1. Ag₂Au₂Pt (Cm): v2-sregTM density of states within about 0.2 eV of the Fermi energy 0.305 states/eV per atom
2. Co₇Rh (Fm3̄m), +3% (001) biaxial strain: r²SCAN density of states within about 0.2 eV of the Fermi energy 0.741 states/eV per atom, spin polarization near the Fermi level -63.99 %, maximum spin magnetic moment on a single atom 2.019 Bohr magnetons
3. CrCuGa₂Hf₂Ir₂ (P4̄m2): r²SCAN density of states within about 0.2 eV of the Fermi energy 0.387 states/eV per atom, spin polarization near the Fermi level 73.32 %, maximum spin magnetic moment on a single atom 3.240 Bohr magnetons
4. AgV₇ (I4/mmm): OFR2 (remark: doubtful: the average over energy may be far from the value at the Fermi level itself, and can even change the other way) density of states within about 0.2 eV of the Fermi energy 1.050 states/eV per atom
5. Co₂Fe₅Pt (R3m), +1.5% (0001) biaxial strain: r²SCAN density of states within about 0.2 eV of the Fermi energy 0.569 states/eV per atom, spin polarization near the Fermi level -50.85 %, maximum spin magnetic moment on a single atom 3.106 Bohr magnetons, strain energy 6.624 meV per atom, mean in-plane stress σ_∥ (positive = tensile) 5.651 GPa
6. Sc₅SiTe₄ (I4/m): WC density of states within about 0.2 eV of the Fermi energy 0.618 states/eV per atom
7. Fe₆Ni₂PdPt (P4mm), -1.5% (001) biaxial strain: HISS (remark: doubtful: the run may have ended in a false, metastable or unconverged electronic or spin state) density of states within about 0.2 eV of the Fermi energy 0.339 states/eV per atom, spin polarization near the Fermi level -41.86 %
8. cubic LaFeO3 (Pm-3m): LAK density of states within about 0.2 eV of the Fermi energy 0.198 states/eV per atom, spin polarization near the Fermi level -14.90 %, maximum spin magnetic moment on a single atom 4.141 Bohr magnetons [observed: LaFeO3 (Pnma): ordered moment = 3.77 μB (powder, for Fe, time-of-flight neutron diffraction)]
9. Hf2ZrO (Cc), +1% biaxial strain in the (001) plane: HISS density of states within about 0.2 eV of the Fermi energy 0.203 states/eV per atom, strain energy 3.457 meV per atom, mean in-plane stress σ_∥ (positive = tensile) 3.133 GPa
10. LaGa2Sb (P4/mmm): TM density of states within about 0.2 eV of the Fermi energy 0.402 states/eV per atom
11. As₂B₂GaSb (Imm2): HSE density of states within about 0.2 eV of the Fermi energy 0.029 states/eV per atom
12. CaAu5Si2 (Immm), -0.5% uniaxial strain along [010]: HSE12s+SOC density of states within about 0.2 eV of the Fermi energy 0.264 states/eV per atom
13. CuP₂Zr (P4/nmm), at 3 GPa: WC density of states within about 0.2 eV of the Fermi energy 0.328 states/eV per atom
14. Cu₂HfPdSc₂Zn₃ (Amm2), -1.5% (001) biaxial strain: r²SCAN density of states within about 0.2 eV of the Fermi energy 0.667 states/eV per atom, strain energy 2.734 meV per atom, mean in-plane stress σ_∥ (positive = tensile) -1.983 GPa
15. Cl₃Cs₂F₂Zn (Amm2), -0.5% [010] uniaxial strain: OFR2 density of states within about 0.2 eV of the Fermi energy 1.048 states/eV per atom
16. Hf3NbCN3 (Amm2): r²SCAN density of states within about 0.2 eV of the Fermi energy 0.290 states/eV per atom, Hill-averaged shear modulus G_H 175.2 GPa, VRH Young's modulus 433.8 GPa, polycrystalline transverse sound velocity 3.790 km s⁻¹, Debye temperature from elastic constants 552.4 K
17. NiPt₄RuSi₄ (Amm2), +1% [100] uniaxial strain: r²SCAN+SOC density of states within about 0.2 eV of the Fermi energy 0.456 states/eV per atom, strain energy 0.949 meV per atom, axial stress under uniaxial loading (tensile positive) 2.022 GPa
18. MoReGaC (P-3m1), on the lattice of MoMnGaC: r²SCAN density of states within about 0.2 eV of the Fermi energy 0.718 states/eV per atom
19. As₂In₅N₂P (R3m): HSE density of states within about 0.2 eV of the Fermi energy 0.067 states/eV per atom
20. Ti3VMoN5 (R3m): AM05 density of states within about 0.2 eV of the Fermi energy 0.518 states/eV per atom
21. A15 V3Au (Pm-3n): MS-PBEl density of states within about 0.2 eV of the Fermi energy 1.574 states/eV per atom
22. SrRhCoSnSi (Imm2): GGA-PBEsol density of states within about 0.2 eV of the Fermi energy 0.409 states/eV per atom
23. CdMgSe₄Zn₂ (I4̄m2): GGA-PBEsol density of states within about 0.2 eV of the Fermi energy 0.222 states/eV per atom
24. Cu₂Pt₃Ti (Cmmm): HSE density of states within about 0.2 eV of the Fermi energy 0.279 states/eV per atom, Hill-averaged shear modulus G_H 88.42 GPa, VRH Young's modulus 232.9 GPa, Poisson's ratio (Voigt–Reuss–Hill average) 0.317, v_L (polycrystal) 4.685 km s⁻¹, polycrystalline transverse sound velocity 2.425 km s⁻¹